Simulation summary

Calculations on LaLuZrGa₂ (space group No. 119) with DFT-r2SCAN yield a lowest optical phonon at the zone centre (negative if imaginary) of 81.12 cm⁻¹. Calculations on zinc-blende ZnSe (+3% uniaxial strain along [110]) with DFT-r2SCAN yield a volume of 23.0 Å³ per atom. In the lab, unstrained ZnSe (F-43m) shows a volume of 22.55 Å³/atom (diffraction). Calculations on Au2CrInO4 (space group C2/m) with DFT-HSE06 (remark: not the ground state) yield a magnetic moment of 0.00 μB per atom. Calculations on CaTiZnGa (space group No. 216) (on the lattice of CaScZnGa) with r2SCAN+SOC yield a computed band gap of 0.00 eV. Calculations on Mo₂PdSi₃ (space group No. 38) with DFT-r2SCAN yield a lowest optical phonon at the zone centre (negative if imaginary) of 30.15 cm⁻¹. Calculations on 2H-TaS2 (space group P63/mmc) (-3% biaxial strain in the (0001) plane) with r2SCAN+D3(BJ) yield a volume of 18.2 Å³ per atom. Experiment gives unstrained TaS2 (P63/mmc) a volume of 19.18 Å³/atom (diffraction). Calculations on Ti2Rh (space group I4/mmm) with DFT-PBEsol yield a bulk modulus of 177 GPa. With DFT-PBEsol, we obtain for Sr₂Na₂NiO₂Se₂ (space group No. 139) an elastic constant C13 of 34.61 GPa, an elastic constant C33 of 94.58 GPa, an elastic constant C44 of 33.72 GPa, a Poisson's ratio (Hill average) of 0.273, a longitudinal speed of sound in a polycrystal of 4.779 km/s and a transverse speed of sound in a polycrystal of 2.671 km/s. With optPBE-vdW, we obtain for BaPdAs₂ (space group No. 63) a computed band gap of 0.00 eV. Calculations on Mo₂CSi (space group No. 194) with DFT-r2SCAN yield a density of 7.520 g/cm³, a mean distance to the nearest neighbour of 2.253 Å, a lattice constant a of 3.104 Å, a lattice constant c of 12.28 Å and a mean distance from the Mo site to its 3 nearest neighbours of 2.128 Å. Calculations on SrCuIn₂Ge (space group No. 107) (on the lattice of SrAuIn2Ge) with r2SCAN+SOC yield a computed band gap of 0.00 eV. With rev-vdW-DF2, we obtain for InGaAlBAs₄ (space group No. 82) a hole mass (harmonic mean over directions) of 0.103 m_e. With GW (G0W0@PBEsol), we obtain for CaSnO₃ (space group No. 63) (+2% uniaxial strain along [100]) a computed band gap of 3.99 eV. Experimentally, unstrained CaSnO3 (orthorhombic perovskite, Pnma) has a band gap of 4.4 eV. With r2SCAN+rVV10, we obtain for ScGeSbTe₄ (space group No. 160) (-1.5% biaxial strain in the (0001) plane) (remark: without LO-TO splitting) a highest zone-center phonon of 254 cm⁻¹. Calculations on SbAs3O4F4 (space group P1) with HSE06+D3(BJ) yield a volume of 17.0 Å³ per atom. With DFT-PBEsol, we obtain for Y₂ScInN₄ (space group No. 65) a transverse speed of sound in a polycrystal of 4.336 km/s and an elastic Debye temperature of 605.3 K.